DFT (LDA) run on monoclinic WGeSi in Cm, +1.6% uniaxial strain along [001] finished: electronic DOS in a window of about ±0.4 eV centered on the Fermi energy = 0.212 states/eV per atom
DFT-PBE run on monoclinic ordered Ta0.5Nb0.5VO5 in Pm, +2.25% shear strain between [010] and [100] finished: avg. NN distance r_NN = 1.774 Å, minimum distance from V to its nearest neighbors = 1.596 Å, maximum first-shell V–neighbour separation r_max = 1.757 Å
DFT-PBE run on baddeleyite TiO2 (remark: doubtful) finished: average electron effective mass = 2.39 m₀ [expt.: TiO2 (anatase, I41/amd): electron mass 1 m_e (smallest effective mass, slightly oxygen-deficient)]
WC run on cubic Au3La in Fm-3m finished: ΔH_f = -0.64 eV/atom
DFT-r2SCAN run on Nb2CoCuSn2 in P3m1, +4.5% uniaxial strain along [1-100] finished: electronic DOS in a window of about ±0.2 eV centered on the Fermi energy = 0.705 states/eV per atom
PBE+SOC run on face-centered cubic Ag finished: electronic DOS in a window of about ±0.2 eV centered on the Fermi energy = 0.261 states/eV per atom, average electron speed at the Fermi level = 14.42 10⁵ m/s
DFT-PBEsol run on tetragonal IrCo2Cu2Al10 in P4mm, +1% biaxial strain in the (001) plane finished: a = 4.215 Å, c = 13.32 Å, volumetric mass density = 4.959 g/cc, avg. NN distance r_NN = 2.476 Å, minimum distance from Cu to its nearest neighbors = 2.497 Å, maximum first-shell Cu–neighbour separation r_max = 2.726 Å
DFT-PBEsol run on hexagonal CdTe in P6_3/mmc finished: ΔH_f = -0.23 eV/atom [expt.: CdTe (ZnS type, F-43m): formation enthalpy -102.5 kJ/mol (298 K)]
HSE06@PBE run on rhombohedral Rb3Au3Sb2 in R-3m, -2.25% uniaxial strain along [0001] finished: calculated lowest direct bandgap = 1.603 eV
rev-vdW-DF2 run on orthorhombic InB7N8 in Amm2 finished: ΔH_f = -0.83 eV/atom
PET-OMAD-S (machine-learned potential) run on orthorhombic MgZn2O3 in Imm2, -0.8% biaxial strain in the (001) plane finished: E_strained − E_unstrained = 0.509 meV/atom, ⟨σ_∥⟩ (tension positive) = -0.864 GPa
DFT-PBEsol run on orthorhombic MnNiP in Pnma finished: electronic DOS in a window of about ±0.4 eV centered on the Fermi energy = 0.584 states/eV per atom, spin polarization P close to the Fermi level = -46.34 %, largest local magnetic moment (spin contribution) = 2.241 μB
DFT-r2SCAN run on CuCrTiS4 in Imma, +1% biaxial strain in the (100) plane finished: net magnetic moment μ = 0.43 μ_B/atom
DFT-PBEsol run on cubic Sr2MnReO6 in Fm-3m (remark: doubtful) finished: net magnetic moment μ = 0.15 μ_B/atom [expt.: Sr2MnReO6 (double perovskite, P21/c): saturation moment per atom 0.28 μB (4.2 K, at 5 T)]
SevenNet-l3i5 (machine-learned potential) run on trigonal HfZrWN3 in P3m1 (remark: without LO-TO splitting) finished: ω_max(Γ) = 509 cm^-1
DFT-PBEsol run on monoclinic PdPtTe2Se2 in P2/m finished: average volume per atom = 21.9 A^3/atom
SCAN run on monoclinic CaPbZrTiO6 in Pm, +3% biaxial strain in the (010) plane (remark: doubtful) finished: average electron effective mass = 1.26 m₀
DFT-PBE run on wurtzite BP, +3% uniaxial strain along [11-20] (remark: without LO-TO splitting) finished: ω_max(Γ) = 786 cm^-1 [expt.: unstrained BP (zinc blende, F-43m): highest zone-centre phonon 794 cm⁻¹ (300 K, Raman scattering)]
DFT-PBEsol run on orthorhombic TiTaO4 in Pmn2_1 finished: net magnetic moment μ = 0.08 μ_B/atom
rSCAN run on h-BN, -1% uniaxial strain along [11-20] finished: calculated lowest direct bandgap = 4.126 eV [expt.: BN (hexagonal (layered), P63/mmc): smallest direct gap 6.42 eV (film, 300 K, photocurrent excitation spectroscopy)]
DFT (LDA) run on monoclinic HfSiGe2 in Pm (remark: doubtful) finished: average volume per atom = 20.0 A^3/atom
DFT-r2SCAN run on trigonal Ru3Co2Ni in P-3m1 (remark: doubtful: it includes the strain energy of another functional's geometry) finished: ΔH_f = 0.27 eV/atom
DFT-PBEsol run on AuAsSSe in Amm2, at 1 GPa (remark: doubtful) finished: c = 12.14 Å
SevenNet-l3i5+D3(BJ) (machine-learned potential) run on orthorhombic KLaTi2O6 in Amm2 (remark: doubtful: the cell is unstable against strain in DFT) finished: Voigt–Reuss–Hill shear modulus = 84.58 GPa, Young's modulus (Voigt–Reuss–Hill average) = 214.7 GPa, ν_H = 0.269, speed of sound (longitudinal, polycrystalline) = 7.229 km/s, v_t (polycrystal) = 4.063 km/s, elastic Debye temperature θ_D = 588.2 K